fluorite CdF2 (Fm-3m) / GW (G0W0@PBEsol) / calculated minimum direct band gap: 6.157 eV; vs measured: smallest direct gap = 8.4 eV
BeWO4 (F-43m) / GW (G0W0@PBE) / calculated minimum direct band gap: 7.156 eV
vacancy-ordered double perovskite Rb2TiCl6 (Fm-3m) / r2SCANh / calculated minimum direct band gap: 3.288 eV
MgO (Fm-3m) / GW (G0W0@PBEsol) / calculated minimum direct band gap: 7.236 eV; vs measured: band gap = 8.0 eV (NaCl type)
GaBP2 (R3m) / HSE06@PBE / calculated minimum direct band gap: 2.091 eV
CaAlSiH (P3m1), (0001) in-plane biaxial strain of -3% / GW (G0W0@PBE) / calculated minimum direct band gap: 1.886 eV
SnSi5 (I-4m2), (001) in-plane biaxial strain of +1.5% / B3LYP / calculated minimum direct band gap: 1.541 eV
Pb2SSe (P3m1) / DFT-HSE06 / calculated minimum direct band gap: 1.175 eV; vs measured: PbS0.5Se0.5 (alloy, Fm-3m): band gap = 0.33 eV (300 K)